Simulation summary

Cs₂Co₂O₅ in C2
functional: r²SCAN+U
volume per atom: 21 Å³/atom

Ba₂EuI₅Br in P1
functional: PBE
magnetic moment: 0.8 μB per atom

VFeNi₆ in Fm3̄m
functional: r²SCAN+rVV10
volumetric mass density: 8.84 g/cm3
decomposition energy (negative if stable): 61 meV atom⁻¹
cohesive energy Ec: 5.03 eV atom⁻¹
Fermi-level density of states: 0.73 per eV per atom

LiMn2SnSe4 in I-42m
functional: PBE
volumetric mass density: 4.37 g/cm3
decomposition energy (negative if stable): 59 meV atom⁻¹
cohesive energy Ec: 3.43 eV atom⁻¹
Fermi-level density of states: 0.66 per eV per atom

TaSe₂ in P6₃22
functional: PBE
volume per atom: 24 Å³/atom
observed: TaSe2 (P63/mmc): volume = 21.58 Å³/atom (diffraction)

RbPbLu4Te4 in P-3m1
functional: r2SCAN
incompressibility: 45 GPa

CaMn₂Sb₂ in P3̄m1
functional: HSE06
calculated energy gap: 1.0 eV

Ba2CdO3 in Cmcm
functional: r2SCAN
optical dielectric constant calculated with r2SCAN: 4.35